First-principles data

CHGNet 0.3.0 (machine-learned potential) run on Ga3PAs2 (P3m1, No. 156) finished: volume = 22.6 Å³/atom
r2SCAN run on hexagonal ZnTe (P6_3mc, No. 186), -3% uniaxial strain along [0001] finished: volume = 28.1 Å³/atom [measured: unstrained ZnTe (P63mc): volume = 27.59 Å³/atom (diffraction)]